PtIrCu2 (space group Fm-3m, cubic); DFT (r2SCAN); formation enthalpy: 0.1 eV atom⁻¹
SrSc2HfO6 (space group P-3m1, trigonal); DFT (LDA); formation enthalpy: -3.7 eV atom⁻¹
NaLuSb2O6 (space group R3, rhombohedral); DFT (LDA); harmonic mean of the directional hole effective masses: 1.785 mₑ
TaSi (space group Pnma, orthorhombic), -0.5% [001] uniaxial strain; HSEsol+SOC; theoretical band gap: 0.0 eV
In3Ga2As5 (space group Imm2, orthorhombic); PET-OMAD-S (machine-learned potential); Voigt–Reuss–Hill shear modulus: 28.11 GPa; Young's modulus (Voigt–Reuss–Hill average): 72.30 GPa; maximum phonon frequency at Γ (simulation cell): 244.3 cm⁻¹; VRH Poisson's ratio: 0.286; calculated Vickers hardness (empirical relation): 4.244 GPa; longitudinal acoustic velocity (polycrystalline average): 4.132 km s⁻¹
YRhIn2 (space group Cmcm); rev-vdW-DF2; theoretical band gap: 0.0 eV
SrMg2H6 (space group P-31m, trigonal); DFT (r2SCAN) (remark: doubtful); harmonic mean of the directional hole effective masses: 0.963 mₑ
Ni4Ag (space group C2/m, monoclinic); BEEF-vdW; volume per atom: 13 Å³/atom
LiCu2Sb2 (space group I4/mmm, tetragonal); DFT-PBEsol (remark: without LO-TO splitting); highest optical phonon frequency at Γ: 194 cm⁻¹
Mg2Pd3Sn (space group P-3m1, trigonal); PET-OMAD-S (machine-learned potential) (remark: without LO-TO splitting); highest optical phonon frequency at Γ: 269 cm⁻¹
Ba3SrNb2O9 (space group P-3m1), -1.5% biaxial strain in the (10-10) plane; DFT (r2SCAN); energy difference ΔE with respect to the unstrained lattice: 3.928 meV per atom; average in-plane stress (σxx + σyy)/2 (tensile > 0): -2.722 GPa
MgZn6O7 (space group R3m, rhombohedral); PET-OMat-S (machine-learned potential); volume per atom: 12 Å³/atom
YCdNS (space group R-3m, rhombohedral); DFT (r2SCAN); harmonic mean of the directional hole effective masses: 0.407 mₑ
Nb2In (space group I4/mmm, tetragonal); MS-PBEl; volume per atom: 19 Å³/atom
PtB (space group P63/mmc); DFT-PBEsol; formation enthalpy: 0.0 eV atom⁻¹
Y2LuAlS6 (space group R3); DFT (r2SCAN); formation enthalpy: -2.1 eV atom⁻¹
InGaAl4P2As4 (space group Cm), +2% biaxial strain in the (100) plane; DFT-PBEsol; theoretical band gap: 1.2 eV
2H-tin(IV) sulfide (space group P-3m1, trigonal); BEEF-vdW; lowest Γ-point phonon frequency excluding acoustic modes (imaginary reported as negative): 189.3 cm⁻¹
BaAgSnSb (space group Cmcm); DFT-PBEsol; volume per atom: 29 Å³/atom
YTiPdCu (space group F-43m, cubic); r2SCAN+D3(BJ)-ATM; formation enthalpy: -0.3 eV atom⁻¹
V6C3N2 (space group C2/m, monoclinic); PET-OMAD-S (machine-learned potential); Voigt–Reuss–Hill shear modulus: 143.7 GPa; Young's modulus (Voigt–Reuss–Hill average): 363.1 GPa; VRH Poisson's ratio: 0.263; longitudinal acoustic velocity (polycrystalline average): 8.640 km s⁻¹; shear sound speed (polycrystalline): 4.897 km s⁻¹; Debye characteristic temperature from elastic data: 770.5 K
Pd5Ge (space group C2/m); hybrid DFT (HSE06) (remark: without LO-TO splitting); highest optical phonon frequency at Γ: 248 cm⁻¹
cubic perovskite CsYbCl3 (space group Pm-3m, cubic), +0.8% [110] uniaxial strain; DFT (r2SCAN) (remark: doubtful); ⟨ε∞⟩: 3.105; isotropically averaged refractive index n(λ → ∞): 1.762
lead(II) telluride (space group P63/mmc, hexagonal), +0.8% [11-20] uniaxial strain; hybrid DFT (HSE06); volume per atom: 35 Å³/atom [experimental value: unstrained PbTe (Fm-3m): volume = 29.18 Å³/atom (diffraction)]